Simulation summary

Crystal & Symmetry & Case & Theory & Remark & Result & experiment \\
\hline
V$_{2}$FeGa & Ama2, no. 40 & - & DFT (r2SCAN) & without LO-TO splitting & highest-frequency Γ mode without LO–TO splitting 319 cm⁻¹ & - \\
SrAc$_{2}$S$_{2}$H$_{4}$ & I4/mmm, no. 139 & (100) slab, 4.2 Å slab & vdW-DF-cx & - & valence band maximum below the vacuum level 4.24 eV & - \\
AgRhSnS$_{4}$ & Imma, no. 74 & neutral S$_{\mathrm{Rh}}$ defect, supercell of 28 atoms & hybrid DFT (HSE06) & doubtful: a missing or small moment may come from starting with too little spin, or none & calculated maximum gap around the Fermi energy 0.755 eV; calculated highest occupied to lowest unoccupied eigenvalue gap 0.000 eV & - \\
HfMoCN & P31m, no. 157 & Cr$_{\mathrm{Mo}}$ defect (6-fold site), doped with 16.7% chromium & HSEsol & - & electronic DOS in a window of about ±0.4 eV centered on the Fermi energy 0.318 states/eV per atom & - \\
SrIrBN & P4/nmm, no. 129 & (100) slab, 9.4 Å slab & HSE12 & - & vacuum work function 3.70 eV & - \\
Ti4RuCoCu2 & P4mm & (110) surface, 8.6 Å film & DFT (r2SCAN) & doubtful & vacuum work function 4.35 eV & - \\
VTaNbC$_{3}$ & I4mm, no. 107 & (110) slab, 4.4 Å slab & DFT-PBEsol & - & electronic DOS in a window of about ±0.2 eV centered on the Fermi energy 0.451 states/eV per atom & - \\
ScGeSe$_{3}$ & Cmc2$_{1}$, no. 36 & freestanding sheet, 1L & rVV10 & - & vacuum work function 5.82 eV & - \\
Ta$_{5}$Mo$_{4}$ & P$\bar{3}$m1, no. 164 & - & DFT (LDA) & - & electronic DOS in a window of about ±0.4 eV centered on the Fermi energy 0.790 states/eV per atom & - \\
Al$_{4}$IrNiRu$_{2}$ & Pmm2, No. 25 & - & DFT-PBEsol & - & electronic DOS in a window of about ±0.4 eV centered on the Fermi energy 0.312 states/eV per atom & - \\
NbVMo$_{2}$ & Fm$\bar{3}$m, no. 225 & - & DFT (r2SCAN) & - & unit-cell parameter a 6.282 Å; density 8.994 g/cm^3; mean distance to the closest neighbouring atom 2.720 Å; shortest interatomic distance 2.720 Å & - \\
BaCu2Si & C2/m & - & DFT (r2SCAN) & - & bulk elastic modulus 64 GPa & - \\
Pb$_{4}$SeS$_{2}$ & C2/m, no. 12 & - & DFT (LDA) & doubtful: it includes the strain energy of another functional's geometry & E$_{mix}$ (ref. Pb$_{4}$S$_{3}$ and Pb$_{4}$Se$_{3}$, both R$\bar{3}$m) 1.784 meV/atom & - \\
Sc$_{3}$Ta$_{2}$NbC$_{6}$ & - & (010) slab, ~14 Å slab cut parallel to {11-20} of the hexagonal parent structure, with Hf occupying the outermost Sc sites & DFT (LDA) & - & electronic DOS in a window of about ±0.2 eV centered on the Fermi energy 0.308 states/eV per atom & - \\
Ru$_{2}$CoNi$_{2}$Al$_{5}$ & P4mm, no. 99 & - & HSEsol & - & electronic DOS in a window of about ±0.2 eV centered on the Fermi energy 0.233 states/eV per atom & - \\
HfPd$_{6}$In & P4/mmm, no. 123 & neutral V$_{\mathrm{In}}$ defect, 32-atom cell, chemical potentials of the pure elements & DFT-PBEsol & - & E$_{form}$ 3.72 eV & - \\
AuCu$_{2}$Sn$_{4}$ & - & (0001) slab, around 9 Å in thickness, indices relative to the ordered structure's axes & DFT-PBEsol & - & calculated bandgap energy 0.00 eV & - \\
Ni$_{4}$Cu$_{3}$Al$_{7}$ & Amm2, no. 38 & Zn$_{\mathrm{Ni}}$ defect (site 3 of 4), doped with 25% zinc & mBEEF & - & electronic DOS in a window of about ±0.4 eV centered on the Fermi energy 0.288 states/eV per atom & - \\
Ta2AuAl & P4/mmm & - & DFT (r2SCAN) & - & unit-cell parameter a 2.861 Å; unit-cell parameter c 8.216 Å; density 14.46 g/cm^3; mean distance to the closest neighbouring atom 2.823 Å; shortest interatomic distance 2.810 Å & - \\
GaBPSb & P3m1 & Si substituting for P, 1 in 9 & DFT-PBEsol & doubtful & substitution energy 1.06 eV & - \\
Mn$_{3}$Fe$_{3}$Ni$_{4}$ & P4/mmm, no. 123 & (110) slab, 5.2 Å slab & MEAM (force field) & - & surface energy 1.94 J m-2 & - \\
SrPd$_{2}$In & P6$_{3}$/mmc, no. 194 & (10$\bar{1}$0) slab, 4.0 Å slab & HISS & - & vacuum work function 2.87 eV & - \\
ordered CsBr$_{0.6}$I$_{0.4}$ & C2/m, no. 12 & neutral V$_{\mathrm{Br}}$ defect (5-fold site), 30-atom cell, chemical potentials of the pure elements & r²SCAN+D3(BJ)-ATM & doubtful: it includes the strain energy of another functional's geometry & E$_{form}$ 4.45 eV & - \\
Au$_{5}$Cu$_{6}$Zn & Immm, no. 71 & - & hybrid DFT (HSE06) & - & electronic DOS in a window of about ±0.4 eV centered on the Fermi energy 0.236 states/eV per atom & - \\
Sn$_{6}$CGe$_{5}$ & P1, no. 1 & P$_{\mathrm{Ge}}$ defect (site 5 of 5), 1 in every 10 substituted & MACE-MPA-0 (machine-learned potential) & - & substitution energy -0.09 eV & - \\
Ru$_{4}$RhAl$_{5}$ & P4/m, no. 83 & - & hybrid DFT (HSE06) & doubtful: it includes the strain energy of another functional's geometry & formation enthalpy -0.96 eV atom⁻¹ & - \\
Sr$_{3}$AlO$_{4}$H & I4/mcm, no. 140 & neutral V$_{\mathrm{Al}}$ defect, supercell of 36 atoms & PBEsol+SOC & - & total spin magnetic moment of the cell 2.998 Bohr magnetons; maximum local spin moment 0.553 Bohr magnetons; maximum on-site orbital magnetic moment (absolute value) 0.004 Bohr magnetons & - \\
ordered Mg$_{0.5}$Zn$_{0.5}$O & P4/nmm, no. 129 & (100) slab, 4.5 Å slab & DFT (r2SCAN) & - & calculated lowest direct bandgap 0.430 eV & Mg0.5Zn0.5O (alloy, P63mc): band gap 4.5 eV (film) \\
ordered Ca$_{0.5}$Sr$_{0.5}$Cd & R3m, no. 160 & - & hybrid DFT (HSE06) & doubtful & electronic DOS in a window of about ±0.4 eV centered on the Fermi energy 0.670 states/eV per atom & - \\
Cu2GeSSe2 & Cm & - & DFT (r2SCAN) & - & unit-cell parameter a 6.683 Å; length of lattice vector b 11.57 Å; unit-cell parameter c 3.914 Å; density 5.275 g/cm^3; mean distance to the closest neighbouring atom 2.316 Å; mean separation ⟨d⟩ between selenium and its 4 closest neighbors 2.390 Å & - \\
In$_{4}$Al$_{3}$Sb$_{7}$ & Cm, no. 8 & Sn$_{\mathrm{Sb}}$ defect (site 5 of 7), 1 in every 21 substituted & hybrid DFT (HSE06) & doubtful: the k-mesh, or the interpolation on it, may be too coarse & calculated maximum gap around the Fermi energy 0.865 eV & - \\
Ti$_{2}$PdCu$_{2}$ & P4/nmm, no. 129 & - & r²SCAN+SOC & doubtful: it includes the strain energy of another functional's geometry & formation enthalpy -0.33 eV atom⁻¹ & - \\